r2SCAN gives GeSi5 (P3m1) a cell volume per atom of 21 A^3/atom.
PBE+D3(BJ) gives 1T-HfS2 (P-3m1) a cell volume per atom of 22 A^3/atom.
LDA+U predicts that CuSbTe2 (Pnma) has a calculated energy band gap of 0.3 eV.
As measured, unstrained VCl3 (R-3) has a volume of 22.62 Å³/atom (diffraction). rVV10 gives VCl3 (R-3) (under biaxial strain of +1% in the (0001) plane) (remark: not the ground state) a cell volume per atom of 23 A^3/atom.
When Y2O3 (cubic, Ia-3) is measured, the band gap is 5.6 eV. HSE03 gives Y2O3 (R-3c) a calculated energy band gap of 5.8 eV.
PBEsol gives Fe2Pt (P-3m1) a cell volume per atom of 13 A^3/atom.
In the lab, unstrained Sb (R-3m) shows a volume of 30.20 Å³/atom (diffraction). SCAN predicts that rhombohedral Sb (R-3m) (under biaxial strain of +1% in the (0001) plane) has a cell volume per atom of 30 A^3/atom.
WC predicts that RhAl2 (P4/mmm) has a calculated energy band gap of 0.0 eV.
Experiment gives AgI (F-43m) a band gap of 2.8 eV (zincblende). PBE+SOC gives zinc-blende AgI a calculated energy band gap of 1.1 eV.
PET-OMat-S (machine-learned potential) gives Au6Rb4S5 (P31m) (remark: without LO-TO splitting) a top zone-centre optical mode of 342 cm-1.
HSE06@PBE gives tetragonal InTlTe2 (I4/mcm) (sheared by +3% between the [100] and [001] axes) a calculated direct gap Eg,dir of 1.138 eV.
PBE predicts that GaInS3 (Cm) (remark: doubtful: it includes the strain energy of another functional's geometry) has a ΔHf of -0.5 eV atom⁻¹.
r2SCAN predicts that Co2LaB2 (I4/mmm) has a cell volume per atom of 13 A^3/atom.
In the lab, BiTeCl (P63mc) shows a band gap of 0.77 eV (an absorption edge that doping may raise slightly, at 5 K, by infrared transmission, on thin flakes). GW (G0W0@PBE) gives BiTeCl (P63mc) (+1.5% biaxial strain in the (0001) plane) a calculated direct gap Eg,dir of 1.604 eV.
Experimentally, unstrained NiAs2O6 (P-31m) has an ordered moment of 2.11 μB (for Ni). PW91 gives NiAs2O6 (P-31m) (under biaxial strain of +1% in the (0001) plane) a highest spin magnetic moment among all atomic sites of 1.641 μ_B.
mBJ gives Al2BiScO6 (P-3m1) a calculated direct gap Eg,dir of 3.673 eV.
PBEsol gives Sc3AlN4 (C2/m) (-2.4% biaxial strain in the (001) plane) a cell volume per atom of 10 A^3/atom.
Experiment gives Ge (Fd-3m) a Poisson's ratio of 0.278 (close to -s12/s11, cube-axis value), a longitudinal speed of sound of 5.5 km/s (single crystal) and a transverse speed of sound of 3.1 km/s (293 K). Experiment gives Ge (diamond, Fd-3m) a Debye temperature of 370 K (0 K). PBE+rVV10L gives simple cubic Ge (Pm-3m) a stiffness matrix element C44 of 10.67 GPa, a polycrystalline Poisson's ratio ν (Hill average) of 0.351, a longitudinal wave velocity of the polycrystalline aggregate of 4.127 km s⁻¹, a transverse acoustic velocity vT in polycrystalline form of 1.975 km s⁻¹ and a Debye characteristic temperature from elastic data of 244.2 K.
PBE gives CuLi2TeS3I (Cm) (under biaxial strain of +1% in the (010) plane) a hole conductivity effective mass (directional harmonic mean) of 0.763 mₑ and a strain energy of 0.496 meV/atom.
LDA predicts that AlP2N3 (C2/m) has an electronic density of states near the Fermi level (within about 0.4 eV) of 0.159 states/eV per atom.
LAK predicts that Ge2Si (P3m1) (remark: doubtful: the k-points may have missed a band edge, or a crossing of bands) has a me* of 0.32 mₑ.
SCAN predicts that CdIn2GeO6 (P-6m2) has an electronic density of states near the Fermi level (within about 0.2 eV) of 0.083 states/eV per atom.
PBEsol predicts that Pb2P2S7 (C2) (-1% uniaxial strain parallel to [001]) has a hole conductivity effective mass (directional harmonic mean) of 0.980 mₑ, a strain energy of 0.112 meV/atom and a longitudinal stress in uniaxial tension (+) or compression (−) of -0.145 GPa.
PBE+U gives Zn3O4 (Fd-3m) a calculated energy band gap of 0.0 eV.
PBEsol predicts that PbSi4C4Sn (P3m1) has a calculated energy band gap of 0.0 eV.
PBE gives ordered PdGe0.5Si0.5 (Pmn21) (+2% uniaxial strain parallel to [010]) a cell volume per atom of 16 A^3/atom.
PET-OMat-S (machine-learned potential) gives NiPdFe6 (P4/mmm) (under biaxial strain of -1.5% in the (001) plane) a cell volume per atom of 12 A^3/atom.
GFN1-xTB (tight binding) gives hexagonal diamond Sn a lowest optical-branch frequency at the BZ center (negative for an imaginary mode) of 22.14 cm-1.
PET-MAD-S 1.6 (machine-learned potential) predicts that NbHfN2 (Ama2) has a cell volume per atom of 11 A^3/atom.
PBEsol gives WP (P-6m2) (under biaxial strain of -1.5% in the (0001) plane) a lowest optical-branch frequency at the BZ center (negative for an imaginary mode) of 408.2 cm-1.
PBEsol predicts that Al2S3 (R-3c) (under biaxial strain of -1.5% in the (0001) plane) has a strain energy of 5.639 meV/atom and an average in-plane stress (σxx + σyy)/2 (tensile > 0) of -3.442 GPa.
GFN1-xTB (tight binding) gives ordered Sn0.5Ge0.5C7 (P-4m2) (under biaxial strain of +0.5% in the (001) plane) a strain energy of 0.738 meV/atom and an average in-plane stress (σxx + σyy)/2 (tensile > 0) of 3.240 GPa.